Computed values

Formula, Symmetry, System, observed, Theory, Calculated widest DOS gap near the Fermi level EF [eV], Calculated HOMO-LUMO gap [eV]
spinel Mg2O4Si, -, "Cd atom occupying a Mg lattice site (Cd(Mg)), on 1 of 16 sublattice sites", "undoped Mg2O4Si (forsterite, Pnma): band gap 8.8 eV (298 K, approximate value)", HISS, 7.302, 7.302
chalcopyrite CdSiAs2, I-42d, -, band gap 1.55 eV, r²SCANh, 1.536, 1.536
Pt2Se6Sn, -, "In atom occupying a Sn lattice site (In(Sn)) in a sheet, on 1 of 4 sublattice sites", -, GGA-PBEsol, 1.519, 0.000
N6OP4, Pnnm, "Sb atom occupying a P lattice site (Sb(P)) (next to 4 N), on 1 of 16 sublattice sites", -, HSE06 hybrid DFT, 4.497, 4.497